formula & symmetry & system & expt. & theory & calculated direct gap E$_g$,dir [eV] \\
\hline
ordered Cd$_{0.25}$Hg$_{0.25}$Zn$_{0.5}$S & #156 & (10$\bar{1}$0) biaxial strain, ε = +2% & - & DFT (r2SCAN) & 0.996 \\
ordered Ge$_{0.5}$Si$_{2.5}$N$_4$ & #6 & (001) biaxial strain, ε = -4.5% & - & HSE06@PBE & 5.612 \\
ordered AgCl$_{0.5}$Br$_{0.5}$ & #74 & - & - & SCAN & 1.107 \\
zirconium orthosilicate & #47 & - & - & DFT (PBE) & 1.432 \\
ordered Ge$_{0.75}$Si$_{0.25}$ & #186 & - & - & hybrid DFT (HSE06) & 0.659 \\
sinoite (disilicon dinitride oxide) & - & (010) biaxial strain, ε = +3% & - & hybrid DFT (HSE06) & 5.873 \\
Pb$_2$TeSeO$_6$ & #6 & ε = -3% along [010], all other strain components zero & - & PBE0@PBE & 4.391 \\
Cd$_2$ZnS$_2$Se & #156 & (0001) biaxial strain, ε = +2.25% & - & DFT (PBE) & 0.785 \\
TaNbO$_5$ & #10 & +3.38% shear deformation between [010] and [100] & - & HSE06@PBE & 4.177 \\
ordered Mg$_{0.5}$Zn$_{0.5}$O & #115 & under an applied pressure of 12 GPa & Mg0.5Zn0.5O (alloy, P63mc): band gap = 4.5 eV (film) & GW (G0W0@PBE) & 4.091 \\
In$_3$GaAl$_2$N$_6$ & #156 & (11$\bar{2}$0) biaxial strain, ε = +2.4% & - & DFT-LDA & 0.323 \\
AlB3N2As2 & Pmm2 & at 4 GPa & - & HSE06@PBE & 1.486 \\